First-principles data

Within OFR2, TiWCoCu (Pmmm) is found to have a volume of 13.0 Å³/atom. Cr2MoVN4 (P3m1) was studied in r²SCAN, where its volume equals 8.7 Å³/atom. SnSi3Ge4 (R3m) was studied in PET-OMAD-S (machine-learned potential), where its volume equals 22.9 Å³/atom. InGa3PSb3 (No. 25) was studied in PET-OMat-S (machine-learned potential), where its volume equals 29.1 Å³/atom. normal spinel MgAl2O4 (uniaxially strained by +1.6% along [110]) was studied in PBEsol, where its volume equals 9.6 Å³/atom. Experimentally, unstrained MgAl2O4 (Fd-3m) has a volume of 9.45 Å³/atom (diffraction). B1 PbSe ((110) in-plane biaxial strain of -1.2%) was studied in GFN1-xTB (tight binding), where its volume equals 25.6 Å³/atom. Experimentally, unstrained PbSe (Fm-3m) has a volume of 28.71 Å³/atom (diffraction). Within r²SCAN, Ca2Cu3Ga (No. 8) is found to have a volume of 18.8 Å³/atom. Within PET-OMAD-S (machine-learned potential), BaPdCuGa (R3m) (+1.5% biaxial strain in the (0001) plane) is found to have a volume of 23.1 Å³/atom. Mo4Se5Te3 (No. 156) was studied in r2SCAN+rVV10, where its volume equals 22.4 Å³/atom. tetragonal FeCo was studied in rVV10, where its volume equals 11.6 Å³/atom. Experiment gives FeCo (Pm-3m) a volume of 11.66 Å³/atom (diffraction). Within MACE-MPA-0 (machine-learned potential), MoPt (Amm2) is found to have a volume of 15.5 Å³/atom. Within PBEsol, Ti3Mn (No. 71) (at p = 4.5 GPa) is found to have a volume of 14.3 Å³/atom. Zr3RhCu2Al3 (P-62m) was studied in LDA, where its volume equals 16.0 Å³/atom. IrIn2 (No. 12) ((001) in-plane biaxial strain of +4.5%) was studied in PBEsol, where its volume equals 20.5 Å³/atom. Nb2RuNi (No. 123) was studied in HSE06, where its volume equals 14.7 Å³/atom. CaMgScAg3 (No. 139) was studied in HSE06, where its volume equals 21.7 Å³/atom. Ag4SnSb (No. 123) was studied in r2SCAN+SOC, where its volume equals 20.4 Å³/atom. Within PBEsol, HfIr2Ga (I4/mmm) (-0.8% biaxial strain in the (001) plane) is found to have a volume of 15.3 Å³/atom. Au2Ag3In (No. 187) was studied in SevenNet-l3i5 (machine-learned potential), where its volume equals 18.9 Å³/atom. Within PET-OMat-S (machine-learned potential), CGe5Si2 (No. 25) is found to have a volume of 19.3 Å³/atom. Li2ZnSiSe2S2 (No. 5) was studied in MACE-MPA-0 (machine-learned potential), where its volume equals 21.4 Å³/atom. ZrIrBi (No. 216) was studied in WC, where its volume equals 22.0 Å³/atom. Within HSE06, InGa5As3Sb3 (No. 156) is found to have a volume of 26.7 Å³/atom. SrLaPd6Au4 (No. 71) was studied in HSE06, where its volume equals 19.7 Å³/atom.